Calculated properties

* CaY3ON3 [P4/mmm]: hybrid DFT (HSE06) computed minimum direct energy gap 1.35 eV
* Na2CuCoF6 [P-1]: DFT (r2SCAN) computed minimum direct energy gap 0.43 eV
* La2CuZrO6 [P2_1/c]: r2SCAN+rVV10 computed minimum direct energy gap 0.79 eV
* B8Se12S3I6 [P63/m]: hybrid DFT (HSE06) computed minimum direct energy gap 2.14 eV
* CuCd2InSe4 [I-42m]: HSEsol computed minimum direct energy gap 1.01 eV, theoretical density 5.77 g/cm^3, energy relative to competing phases 7 meV atom⁻¹ [lab value: CuCd2InSe4 (alloy, F-43m): band gap = 1.05 eV]
* KTaS5 [C2221]: hybrid DFT (HSE06) computed minimum direct energy gap 1.14 eV
* NaBiTi2O6 [I4mm]: DFT (r2SCAN) computed minimum direct energy gap 2.93 eV [lab value: Bi0.5Na0.5TiO3 (rhombohedral perovskite, R3c): band gap = 3.07 eV (powder, UV-vis absorption)]
* LuOCl [P4/nmm]: hybrid DFT (HSE06) computed minimum direct energy gap 6.15 eV, theoretical density 6.66 g/cm^3, energy relative to competing phases 73 meV atom⁻¹
* Ra2FePdO6 [C2/m]: r2SCAN+U computed minimum direct energy gap 0.89 eV
* Cs3Pd(CN)3 [P-62m]: hybrid DFT (HSE06) computed minimum direct energy gap 3.05 eV
* Ag2BeBr4 [I-42m]: hybrid DFT (HSE06) computed minimum direct energy gap 3.74 eV
* LuCu5S4 [P2/c]: hybrid DFT (HSE06) computed minimum direct energy gap 2.34 eV, theoretical density 6.07 g/cm^3, energy relative to competing phases 18 meV atom⁻¹ [lab value: LuCu5S4 (hexagonal Cu5RTe4 type): density = 5.6 g/cm³ (X-ray density)]